At the PBE0 level, CdLuF₅ in C2/c shows a theoretical band gap of 7.4 eV. At the DFT-HSE06 level, ScCsO₂ in Pbca shows a theoretical band gap of 5.5 eV. At the r²SCANh level, GaSiAs in P2₁2₁2₁ shows a theoretical band gap of 0.9 eV. At the DFT-HSE06 level, sodium trioxovanadate(V) in R3̄ shows a theoretical band gap of 4.1 eV. In the lab, NaVO3 (C2/c) shows a band gap of 3.1 eV (powder, 295 K, diffuse reflectance). According to r²SCAN+rVV10, Cd₂MgRbCsTe₄ in Ima2 has a theoretical band gap of 2.4 eV. According to r²SCANh, Cd₂Pb₃O₈ in P6₃mc has a theoretical band gap of 1.1 eV. According to DFT-r2SCAN, ZnBi₄Si₃O₁₃ in P6₃ has a theoretical band gap of 4.0 eV. According to DFT-PBEsol, ReW in P4/nmm has a theoretical band gap of 0.0 eV.